Computed values

- Cu2Co2NiTa in Imm2: r2SCAN+rVV10 formation energy 0.06 eV per atom
- Ga4Sr3BaSi4 in P-6m2: HSE06 calculated energy band gap 0.00 eV
- Ga3InP2Sb2 in Pm, [100] axis strained by -4.5%, remaining dimensions unchanged: SevenNet-l3i5 (machine-learned potential) lowest optical-branch frequency at the BZ center (negative for an imaginary mode) 33.13 cm⁻¹
- AlTlCu2Se4 in I-42m: HSE06 formation energy -0.56 eV per atom
- GaAlNa2S3Te in P1: PBEsol compression modulus 32 GPa
- CaAu2Ge2 in I4/mmm: PBEsol lowest optical-branch frequency at the BZ center (negative for an imaginary mode) -27.29 cm⁻¹
- Cd2Hg2Ba3As4 in P-3m1: PBEsol density of states within about 0.4 eV of the Fermi energy 0.384 states/eV per atom
- BaFeRhP2 in I-4m2, +1% uniaxial strain along [001]: PET-OMat-S (machine-learned potential) volume per atom 19.3 Å3/atom
- V3Ba2O9 in P2_1, +0.75% [001] uniaxial strain: HSE06 volume per atom 15.2 Å3/atom [experiment: unstrained V3Ba2O9 (P21): volume 14.70 Å³/atom (diffraction)]
- Mn3Nb2Hf in P4/mmm: r2SCAN+SOC magnetic moment 0.06 Bohr magnetons per atom
- epsilon1-Cu3Ge in Pmmn, +1.5% biaxial strain in the (001) plane, other dimensions held: LDA density of states within about 0.2 eV of the Fermi energy 0.275 states/eV per atom
- CoB in Cmcm: LDA (VWN) density of states within about 0.2 eV of the Fermi energy 0.354 states/eV per atom, Fermi velocity averaged over the Fermi surface 3.193 10⁵ m/s
- ScK2F5 in P4/mmm: PBEsol second-order elastic constant C11 35.45 GPa, second-order elastic constant C12 4.00 GPa, second-order elastic constant C13 7.26 GPa, second-order elastic constant C33 123.2 GPa, second-order elastic constant C44 -1.87 GPa
- AlCdAsS in R3m: PBEsol volume per atom 23.6 Å3/atom
- IrLu in P6_3/mmc: LDA+U+SOC density of states within about 0.2 eV of the Fermi energy 0.737 states/eV per atom
- SiTiN2O in I4mm: AM05 (remark: without LO-TO splitting) ω_max(Γ) 947 cm⁻¹
- ordered Hf0.5Ti0.5Ni3 in P-6m2: r2SCAN (remark: doubtful) intrinsic resistivity at 300 K 22.2 μΩ-cm
- antiperovskite InLa3O, +0.75% [110] uniaxial strain: HSE06 lowest optical-branch frequency at the BZ center (negative for an imaginary mode) 85.06 cm⁻¹
- Nb6Mn4AgPd in I4/mmm: optB86b-vdW density of states within about 0.4 eV of the Fermi energy 0.755 states/eV per atom, Nb3Mn2Pd–Nb3Mn2Ag mixing energy (P4/mmm endmembers as reference) 3.711 meV atom⁻¹
- SnNbSc in P4/nmm, with the lattice vectors of ScNbGe: LDA density of states within about 0.2 eV of the Fermi energy 0.969 states/eV per atom
- TiTe3 in P2_1/m: HSE06+D3(BJ) lowest optical-branch frequency at the BZ center (negative for an imaginary mode) 39.08 cm⁻¹
- W5Nb in P-3m1: LDA volume per atom 15.7 Å3/atom
- PdPt3Si2 in C222: LDA (remark: doubtful: it includes the strain energy of another functional's geometry) formation energy -0.70 eV per atom
- Mg3N2 in P6_3/mmc: PET-OMAD-S+D3(BJ) (machine-learned potential) volume per atom 12.2 Å3/atom